Calculations on Zn<sub>2</sub>Al<sub>2</sub>S<sub>2</sub>Se<sub>3</sub> (space group P-3m1, no. 164) with LDA yield an energy of formation of -0.78 eV per atom. With LAK, we obtain for In<sub>3</sub>ScO<sub>6</sub> (space group R-3, no. 148) an energy of formation of -2.45 eV per atom. With PBEsol, we obtain for RuPt<sub>3</sub> (space group P4/nmm, no. 129) (at 10 GPa) a volume of 14.1 Å³ per atom. With PBEsol+D3, we obtain for ordered LiBr<sub>0.5</sub>I<sub>0.5</sub> (space group P4/mmm, no. 123) a lowest optical phonon at the zone centre (negative if imaginary) of 52.33 cm⁻¹. With LC-ωPBE, we obtain for Sr<sub>2</sub>SnO<sub>4</sub> (space group P4<sub>2</sub>/ncm, no. 138) a computed smallest direct gap of 10.07 eV. Measurements on Sr2SnO4 (Cmce) find an optical gap of 4.6 eV (roughly, at an unstated temperature, by optical absorption). Calculations on ScAgHfSe<sub>4</sub> (space group Imma, no. 74) with PET-OMat-S (machine-learned potential) yield a volume of 25.5 Å³ per atom. Calculations on Y<sub>2</sub>Zn<sub>17</sub> (space group R-3m, no. 166) ((0001) in-plane biaxial strain of +2.4%) with optB86b-vdW yield a volume of 16.2 Å³ per atom. Experiment gives unstrained Y2Zn17 (R-3m) a volume of 16.07 Å³/atom (diffraction). With r2SCAN, we obtain for HfTiGe (space group P4/nmm, no. 129) (in the HfTiSi lattice) a computed band gap of 0.00 eV. Calculations on Mg2Ni2Si3 (space group C2/m) (+1% uniaxial strain along [100]) with TM yield a density of states within about 0.2 eV of the Fermi level of 0.299 states/eV per atom. With LAK, we obtain for rhombohedral LaAlO<sub>3</sub> (space group R-3c, no. 167) a volume of 11.1 Å³ per atom. In the lab, LaAlO3 (R-3c) shows a volume of 11.05 Å³/atom (diffraction). With r2SCAN, we obtain for VSi (space group P2<sub>1</sub>3, no. 198) a volume of 13.1 Å³ per atom. With rev-vdW-DF2, we obtain for Pb2Sn6Se7S (space group Cm) (+2% biaxial strain in the (010) plane) a hole mass (harmonic mean over directions) of 0.218 m_e, an energy relative to the unstrained cell of 3.189 meV/atom and a mean in-plane stress, positive in tension of 0.919 GPa. Calculations on CaAsP (space group Pna21) with HSE06 yield a density of 2.795 g/cm³, a mean distance to the nearest neighbour of 2.485 Å, a lattice constant a of 10.50 Å, a lattice constant b of 5.273 Å, a lattice constant c of 6.265 Å and a mean distance from the Ca site to its 4 nearest neighbours of 2.906 Å. With r2SCAN, we obtain for Rb<sub>2</sub>MgCl<sub>2</sub>Br<sub>2</sub> (space group I4/mmm, no. 139) an elastic constant C13 of 11.06 GPa, an elastic constant C33 of 38.68 GPa, an elastic constant C44 of 5.19 GPa, a Poisson's ratio (Hill average) of 0.300, a longitudinal speed of sound in a polycrystal of 3.283 km/s and a transverse speed of sound in a polycrystal of 1.755 km/s. Calculations on α-NbPd<sub>3</sub> (at 4 GPa) with PBEsol yield a volume of 14.7 Å³ per atom. In experiments on NbPd3 (I4/mmm) at ambient pressure, the volume is 15.01 Å³/atom (diffraction). Calculations on Zr3Ti3CN2 (space group P31m) with PBEsol yield an energy of formation of -1.08 eV per atom. Calculations on BaIrBi<sub>2</sub> (space group Cmcm, no. 63) with HSE06 yield a density of states within about 0.2 eV of the Fermi level of 0.355 states/eV per atom. With OFR2, we obtain for YNi<sub>2</sub>Zn (space group Pmma, no. 51) (remark: doubtful: it includes the strain energy of another functional's geometry) an energy of formation of -0.42 eV per atom. Calculations on Bi<sub>2</sub>S<sub>2</sub>Se (space group Immm, no. 71) with PBEsol yield a computed smallest direct gap of 0.828 eV. Calculations on Ti2Fe (space group I4/mmm) (+1.5% biaxial strain in the (110) plane) with PBEsol yield a computed band gap of 0.00 eV. Calculations on ZrMoCN (space group R3m, no. 160) (at 3 GPa) with r2SCAN yield a lattice constant a of 3.172 Å, a lattice constant c of 15.45 Å, a density of 7.888 g/cm³, a mean distance to the nearest neighbour of 2.206 Å, a shortest distance from Zr to its first shell of neighbours of 2.264 Å and a longest distance from Zr to its first shell of neighbours of 2.265 Å. Calculations on Ru<sub>2</sub>CoAgAl<sub>6</sub> (space group Amm2, no. 38) with PBEsol yield an energy of formation of -0.45 eV per atom. With MS1, we obtain for TlSrF<sub>3</sub> (space group Pm-3m, no. 221) (in the TlYbF<sub>3</sub> lattice) a computed smallest direct gap of 4.659 eV. With PBEsol, we obtain for Ti<sub>3</sub>SiB (space group Cmcm, no. 63) (at 6 GPa) a volume of 13.3 Å³ per atom. Calculations on Zr<sub>2</sub>Ti<sub>2</sub>CrN<sub>5</sub> (space group Cm, no. 8) (FM configuration) with sX-LDA yield a computed band gap of 0.00 eV. Calculations on HfS (space group P6<sub>3</sub>/mmc, no. 194) with LAK yield a density of states within about 0.2 eV of the Fermi level of 0.279 states/eV per atom and a mean Fermi velocity of 5.489 10⁵ m/s. Calculations on Sc3TlC (space group Pm-3m) with PBEsol0 yield a computed band gap of 0.00 eV. Calculations on 1T-VSe<sub>2</sub> (at 0.5 GPa) with LDA+SOC yield a density of states within about 0.2 eV of the Fermi level of 0.895 states/eV per atom, a mean Fermi velocity of 2.630 10⁵ m/s and a largest spin moment on one atom of 0.000 μB. With N12, we obtain for Zr<sub>3</sub>FeSe<sub>6</sub> (space group R-3, no. 148) a net moment of 0.00 μB per atom. With PET-OMat-S (machine-learned potential), we obtain for ordered Hg<sub>0.25</sub>Mg<sub>0.75</sub>S (space group R3m, no. 160) a shear modulus (Hill average) of 18.21 GPa, a Young's modulus (Hill average) of 49.05 GPa, an elastic constant C11 of 83.09 GPa, an elastic constant C12 of 41.25 GPa, an elastic constant C13 of 35.98 GPa and an elastic constant C33 of 87.42 GPa. With WC, we obtain for In<sub>6</sub>Ga<sub>2</sub>N (space group Fm-3m, no. 225) (in the Sc<sub>6</sub>Ga<sub>2</sub>N lattice) (remark: doubtful) a density of states within about 0.2 eV of the Fermi level of 0.293 states/eV per atom. Calculations on Fe<sub>7</sub>Co<sub>3</sub>PdNi<sub>3</sub> (space group P4mm, no. 99) ([001]–[100] shear strain: +3.6%) with SevenNet-0 (machine-learned potential) yield an energy relative to the unstrained cell of 3.173 meV/atom and a shear stress of 2.445 GPa.